DFT results

Within GAM, the (100) surface of BaInP (P4/nmm) (11.3 Å film) is found to have an electronic density of states near the Fermi level (within about 0.2 eV) of 0.349 states/eV per atom. Within HISS, Fe6AlGaSi4 (P6/mmm) is found to have an electronic density of states near the Fermi level (within about 0.4 eV) of 0.206 states/eV per atom, a spin polarization around the Fermi energy of -22.45 % and a maximum atom-resolved spin moment of 2.481 μB. A (001)-oriented surface of orthorhombic BaZnSe$_2$ (Pnma) (22.8 Å thick film) was studied in HSE06, where its mean nearest-neighbor separation equals 2.602 angstrom, its film thickness measured between the outermost atomic centers equals 21.84 angstrom and its shortest nearest-neighbor distance equals 2.341 angstrom. Y-site Ca (Ca$_{Y}$) in monoclinic LaY$_2$Ir$_7$Cu$_2$ (C2/m) (1 of 6 replaced) was studied in HSE06, where its substitution energy equals 1.4 eV. Within LAK, Si-site Ga (Ga$_{Si}$) in B20 nickel monosilicide (Ga doping level: 12.5%) is found to have an electronic density of states near the Fermi level (within about 0.4 eV) of 0.291 states/eV per atom. tetragonal TiNb$_2$Ge$_2$ (P4/mbm) was studied in r2SCAN+rVV10, where its electronic density of states near the Fermi level (within about 0.4 eV) equals 0.370 states/eV per atom. Within HSE06, the (100) surface of MgTiO3 (P-1) (15.1 Å film) is found to have an EA of 1.3 eV. Within r2SCAN, Zn4SeTe2S (Cm) is found to have a compression modulus of 59 GPa. A thin (10$\bar{1}$0)-oriented layer of Nb$_2$IrAl$_3$ (thickness: approx. 9 Å, indexing: ordered cell, substitution: Cu for outermost Al) was studied in PBEsol, where its mean nearest-neighbor separation equals 2.588 angstrom, its separation of the outermost nuclei along the surface normal equals 7.605 angstrom and its nearest-neighbour separation between a substitutional atom and the host film equals 2.477 angstrom. As measured, ZnMoO4 (P-1) has a formation enthalpy of -1139.7 kJ/mol. ZnMoO4 (C2/m) was studied in r2SCAN, where its ΔH$_f$ equals -2.0 eV per atom. monoclinic ordered Mg$_{0.5}$Cd$_{0.5}$S$_{0.5}$Se$_{0.5}$ (Cm) was studied in HSE06, where its unit-cell parameter a equals 15.39 angstrom, its unit cell dimension b equals 4.194 angstrom, its cell parameter along the c axis equals 7.239 angstrom, its ρ equals 3.985 g/cm3, its mean nearest-neighbor separation equals 2.511 angstrom and its lattice angle β of the conventional cell equals 117.9 degrees. quaternary Heusler TiFeCoSn was studied in PBEsol, where its electronic density of states near the Fermi level (within about 0.4 eV) equals 0.631 states/eV per atom, its spin polarization around the Fermi energy equals 48.32 % and its maximum atom-resolved spin moment equals 0.734 μB. Measurements on BaCrP2O7 (P-1) find a volume of 13.11 Å³/atom (diffraction). Within SevenNet-0 (machine-learned potential), triclinic BaCrP$_2$O$_7$ (P$\bar{1}$) is found to have an average volume per atom of 14 Å³/atom. A neutral In vacancy (site 4 of 5) in In5GaP3As3 (Cm) (36-atom cell) was studied in AK13, where its calculated widest band gap in the vicinity of the Fermi level equals 1.252 eV and its calculated occupied-unoccupied gap equals 0.000 eV. A (110)-oriented surface of cubic CaZn (Pm$\bar{3}$m) (20.4 Å thick film) was studied in PBEsol, where its electronic density of states near the Fermi level (within about 0.2 eV) equals 0.722 states/eV per atom. Within r2SCAN, rhombohedral CaTl$_2$PbBr$_6$ (R3) is found to have a ρ of 5.095 g/cm3, a mean nearest-neighbor separation of 2.997 angstrom, a unit-cell parameter a of 8.024 angstrom, a cell parameter along the c axis of 19.91 angstrom and an average distance between Tl and its 6 nearest neighbours of 3.373 angstrom. Within r2SCAN+rVV10, trigonal TaMoSe$_2$Te$_2$ (P3m1) is found to have an electronic density of states near the Fermi level (within about 0.4 eV) of 0.322 states/eV per atom and a spin polarization around the Fermi energy of -17.56 %. Within DD-r2SCANH, a neutral P-on-Ga antisite defect (P$_{Ga}$) (site 1 of 3) in orthorhombic ordered Ga$_{0.6}$Al$_{0.4}$P$_{0.8}$Sb$_{0.2}$ (Imm2) (50-atom supercell) is found to have a calculated widest band gap in the vicinity of the Fermi level of 0.816 eV and a calculated occupied-unoccupied gap of 0.816 eV. Within HISS+SOC, a (101)-oriented surface of tetragonal LiLuS$_2$ (I4$_1$/amd) (9.5 Å thick film) is found to have an EA of 2.9 eV. A neutral In vacancy (9-fold site) in NaInSb (P1) (36-atom cell, from the pure elements) was studied in r2SCAN+rVV10+SOC (remark: doubtful: it includes the strain energy of another functional's geometry), where its defect formation energy equals 1.3 eV. A (001)-oriented surface of orthorhombic MnNi$_5$Zn$_6$ (Immm) (16.9 Å thick film) was studied in PBEsol, where its magnetic moment per atom equals 0.3 μB per atom. Within PBEsol, rhombohedral ordered Sc$_2$AgIn$_{0.5}$Al$_{0.5}$ (R$\bar{3}$m) is found to have a lowest zone-center optical phonon frequency (negative if imaginary) of 51.27 cm-1. tetragonal ordered In$_{0.8}$Al$_{0.2}$P (I$\bar{4}$m2) was studied in PBEsol, where its ΔH$_f$ equals -0.3 eV per atom. Within r2SCAN, As-site P (P$_{As}$) (next to 2 B) in orthorhombic InGaBAs$_3$ (Imm2) (1 of 15 replaced) is found to have a unit-cell parameter a of 3.839 angstrom, a unit cell dimension b of 3.831 angstrom, a cell parameter along the c axis of 17.15 angstrom, an average distance from the impurity site to the 2 nearest atoms of 2.100 angstrom and a change in cell volume per atom of -0.821 %.